First-principles data

compound	space group	system	expt.	method	remark	result
Ba₃HfZr₂O₉	P-3m1	-	-	SCAN0	-	theoretical smallest direct gap 6.196 eV
Rb₂I₂BrCl	Cm	+2.25% shear strain between [001] and [010]	-	GGA-PBEsol	-	theoretical smallest direct gap 2.049 eV
Sn₂HfGeN₄	Cm	+2% uniaxial strain along [010]	-	HSE	-	theoretical smallest direct gap 2.310 eV
KSrHgP	F-43m	-	-	HSE	-	theoretical smallest direct gap 1.447 eV
ZnSc₂SeS₃	Cm	on the lattice of ZnGa2SeS3	-	HISS	-	theoretical smallest direct gap 3.217 eV
Sr2HgI4	R-3m	on the lattice of Ca2HgI4	-	DD-r²SCANH	-	theoretical smallest direct gap 4.596 eV
Li2GeSe2Te	Imm2	+3% biaxial strain in the (001) plane	-	HISS+SOC	-	theoretical smallest direct gap 1.970 eV
TlBr₂I	C2/m	-	-	HISS	-	theoretical smallest direct gap 3.143 eV
β-silicon nitride	-	-	Si3N4 (c (cubic), Fd-3m): band gap = 4.8 eV	DD-RSH-CAM	-	theoretical smallest direct gap 7.239 eV
RbK₃Zn₂Se₄	Cm	-	-	r²SCAN+rVV10+SOC	-	theoretical smallest direct gap 2.655 eV
Ga₂TaAsO₈	Cmmm	-	-	LC-ωPBE	-	theoretical smallest direct gap 8.652 eV
cubic zinc telluride	-	-	band gap = 2.26 eV (bulk)	HSE	-	theoretical smallest direct gap 2.236 eV
Te	R-3	-	Te (P3121): band gap = 0.33 eV (0 K)	r²SCAN	-	theoretical smallest direct gap 0.976 eV
CdZn3STe3	R3m	-	-	B1WC	-	theoretical smallest direct gap 1.768 eV
Se₂S	C2	-	-	HSE06+D3	-	theoretical smallest direct gap 2.862 eV
Cs₃H₂F	Immm	-	-	GGA-PBEsol	-	theoretical smallest direct gap 2.661 eV
Rb₂YBiS₄	P2/m	at 4 GPa	-	HSE	-	theoretical smallest direct gap 3.055 eV
Ba₆S₅Te	C2/m	-	-	M05-2X	-	theoretical smallest direct gap 5.101 eV
Na2LaScSeS3	Pm	-1% biaxial strain in the (010) plane	-	HSE	-	theoretical smallest direct gap 2.816 eV; energy relative to the unstrained cell 1.381 meV/atom; mean in-plane stress, positive in tension -0.951 GPa
barium antimonate (BaSb₂O₆)	P4/mmm	-1% biaxial strain in the (001) plane	-	HSE	doubtful	theoretical smallest direct gap 1.343 eV
Mg₂PN₃	Cmc2₁	+1% uniaxial strain along [001], other dimensions held	-	HSE	-	theoretical smallest direct gap 5.815 eV
Cd₂Ge₂AsP₃	C2	+1% uniaxial strain along [100]	-	DD-r²SCANH	-	theoretical smallest direct gap 1.325 eV
Ge₃Si₅	P-4m2	+1.2% biaxial strain in the (110) plane	-	HSE	-	theoretical smallest direct gap 1.192 eV
Ge3Si7	Imm2	+1% uniaxial strain along [010]	-	sX-LDA	-	theoretical smallest direct gap 0.600 eV
CsRbCaClI₃	Imm2	-	-	HSE	-	theoretical smallest direct gap 4.996 eV
RbScS₂	P6₃/mmc	on the lattice of CsScS2	-	r²SCANh	-	theoretical smallest direct gap 3.349 eV
xenon (Xe)	P6₃/mmc	at 4.5 GPa	Xe (Fm-3m) at ambient pressure: band gap = 9.33 eV (limit of the j=3/2 exciton series)	HSE06+D3	-	theoretical smallest direct gap 7.728 eV
Ag₂HgGeTe₄	I-42m	+0.5% biaxial strain in the (100) plane	-	HSE	-	theoretical smallest direct gap 0.233 eV; energy relative to the unstrained cell 0.290 meV/atom; mean in-plane stress, positive in tension 0.268 GPa
ZrS2	P63mc	-4.5% biaxial strain in the (0001) plane, other dimensions held	-	optB86b-vdW	-	theoretical smallest direct gap 1.404 eV
Sr₂Lu₂Cu₂Se₃S₃	Cm	+3% uniaxial strain along [010]	-	PBEsol+D3(BJ)	-	theoretical smallest direct gap 1.367 eV
double perovskite NaLa₂TaO₆	-	+3% uniaxial strain along [100]	-	HSE	-	theoretical smallest direct gap 5.838 eV
BeMg₃SeTe₃	P3m1	-	-	HSE	-	theoretical smallest direct gap 2.696 eV